GGA-PBE gives Mo2Ta2W (I4mm) (+1.5% biaxial (001) strain at constant perpendicular cell length) a density of states within about 0.2 eV of the Fermi level of 0.523 states/eV per atom, an energy relative to the unstrained cell of 12.96 meV/atom and a mean in-plane stress, positive in tension of 8.000 GPa.
SCAN predicts that HfO8Sn3 (P2) (remark: doubtful: it includes the strain energy of another functional's geometry) has a formation energy of -2.4 eV/atom.
revPBE gives O4TiV (C2/c) a magnetic moment of 0.2 μB/atom.
MACE-MPA-0 (machine-learned potential) predicts that Au3RbSe2 (P-3m1) (-0.75% strain applied along the [0001] axis) has a volume of 32 Å³/atom. Experiment gives unstrained Au3RbSe2 (P-3m1) a volume of 28.17 Å³/atom (diffraction).